Calculated properties

formula, space group, case, method, remark, result, experimental value
MgLu2O4, I4/mmm, at 6 GPa, LDA, -, lowest optical phonon frequency at Γ (imaginary shown as negative) -138.3 cm-1, -
HfTiO4, Cm, -, PBE, doubtful, effective mass of electrons 8.00 m₀, -
RuNiSi2, P2_1, -, PBE, doubtful: it includes the strain energy of another functional's geometry, enthalpy of formation -0.54 eV/atom, -
Na2ZrMoO6, R3, -, PBE0@PBE, -, calculated band gap 4.51 eV, -
HfNbN2, C2/m, C2/m order, r2SCAN, -, "mass per unit volume 11.12 g cm⁻³; mean nearest-neighbour (NN) spacing 2.214 angstrom; lattice constant a 16.25 angstrom; lattice constant b 3.123 angstrom; cell length c 5.608 angstrom; ∠(a, c) of the conventional cell 109.5 degrees", -
Fe3Sb, Pm-3m, -, PBE, -, enthalpy of formation 0.12 eV/atom, -
CrRuCl6, R3, -, LDA, -, net spin moment 0.25 μ_B/atom, -
ReMoO6, Pmm2, -4.5% uniaxial strain along [010], PBEsol, doubtful, strain energy per atom 42.41 meV atom⁻¹, -
Hf4Co7Ge6, Im-3m, +1.2% biaxial strain in the (110) plane, r2SCAN, "doubtful: the average over energy may be far from the value at the Fermi level itself, and can even change the other way", DOS within ~0.4 eV of EF 0.403 states/eV per atom, -
Cu2CdZnO4, P4/mmm, -, MACE-MPA-0 (machine-learned potential), -, Hill shear modulus 37.59 GPa; Hill Young's modulus EH 104.3 GPa; C11 187.9 GPa; C12 139.5 GPa; C13 136.3 GPa; C33 186.8 GPa, -
Ni4As3Bi, Pmm2, -, PBE, -, DOS within ~0.2 eV of EF 0.634 states/eV per atom, -
L10 PdZn, P4/mmm, -, PBEsol, -, DOS within ~0.2 eV of EF 0.215 states/eV per atom; mean magnitude of the group velocity on the Fermi surface 10.84 10⁵ m/s, -
Zr3WGe3Si5, P2, +6.75% shear strain between [010] and [100], PBE, -, mean nearest-neighbour (NN) spacing 2.644 angstrom; shortest bond length from Zr to its first coordination sphere 2.681 angstrom; maximum first-shell bond length around zirconium 3.521 angstrom, -
Mn3AlC, Pm-3m, at 5 GPa, PBEsol, -, net spin moment 0.75 μ_B/atom, "Mn3AlC (Pm-3m): net moment = 0.72 μB/atom (extrapolated to 0 K, from the saturation magnetisation, on an induction-melted alloy)"
Ba2TiSnO6, P4/mmm, -, optB88-vdW, doubtful, effective mass of electrons 0.42 m₀, -
C40 CrSi2, P6_222, +2% uniaxial strain along [0001], SevenNet-0 (machine-learned potential), -, volume per atom 12.0 Å^3/atom, unstrained CrSi2 (P6422): volume = 12.02 Å³/atom (diffraction)
Si3N4, P6_3/m, "at 20 GPa, started as P63/m", PBE, -, enthalpy with the I-43d phase taken as zero 2.12 meV atom⁻¹, -
Li2SnV3O8, Cc, -, r2SCAN, -, "calculated lowest unoccupied minus highest occupied band energy on the Brillouin-zone sampling grid (can exceed the band gap, 0 if smaller than 0.1 eV) 0.43 eV", -
bcc Sn, -, at 0.5 GPa, WC+SOC, -, DOS within ~0.4 eV of EF 0.597 states/eV per atom, -
β-quartz SiO2, -, -, PBE, -, volume per atom 14.0 Å^3/atom, volume = 13.23 Å³/atom (diffraction)
Co4GeSi, P-6m2, -, MACE-MPA-0 (machine-learned potential), -, enthalpy of formation -0.24 eV/atom, -
alpha-B, R-3m, +1.5% uniaxial strain along [1-100], AM05, -, strain energy per atom 2.127 meV atom⁻¹; uniaxial stress (tension positive) 6.470 GPa, -
PbSi3C2Ge2, P3m1, -, PET-MAD-S 1.6 (machine-learned potential), without LO-TO splitting, highest optical phonon frequency at Γ 829 cm-1, -
BaCoOSe, Cmcm, -, PET-OMat-S (machine-learned potential), -, bulk elastic modulus 47 GPa, -